Simulation summary

1. MgCd3S2TeSe (space group Cm): LDA volume 26.9 Å³/atom
2. NaMgAsO4 (space group I-4): r2SCAN-L volume 15.0 Å³/atom
3. CrP (space group I41md): HSEsol volume 11.5 Å³/atom [lab value: CrP (Pnma): volume = 12.47 Å³/atom (diffraction)]
4. InAl2BN4 (space group P-42m), +3% biaxial strain in the (001) plane: MS2 volume 10.5 Å³/atom
5. Ta2ZnAl (space group I4/mmm): LDA volume 15.6 Å³/atom
6. GaPSSe3 (space group P1): LDA volume 23.4 Å³/atom
7. Na2AcLuS4 (space group P2/m): PBEsol volume 24.0 Å³/atom
8. WO3 (space group P4/nmm): PBEsol volume 13.9 Å³/atom [lab value: volume = 13.83 Å³/atom (diffraction)]
9. MgCeSn (space group I4/mmm): WC volume 26.4 Å³/atom
10. CuAuF4 (space group C2/m): r2SCAN+rVV10 volume 13.2 Å³/atom
11. InAlSb2 (space group Pmm2): optB88-vdW volume 33.0 Å³/atom
12. MgZnTe2 (space group P-4m2), +2.4% uniaxial strain along [001]: PBEsol volume 30.8 Å³/atom
13. Tl2HgSiSe4 (space group I-42m): r²SCAN volume 27.7 Å³/atom
14. InGaTe (space group P3m1), -2% uniaxial strain along [0001]: PET-OMAD-S (machine-learned potential) volume 26.3 Å³/atom
15. Mg2GeO4 (space group Fd-3m), at 9 GPa: rigid-ion Morse (force field) volume 9.9 Å³/atom [lab value: Mg2GeO4 (Fd-3m) at ambient pressure: volume = 10.01 Å³/atom (diffraction)]
16. wurtzite MgSe (space group P63mc), +1.5% uniaxial strain along [11-20]: PBEsol volume 26.3 Å³/atom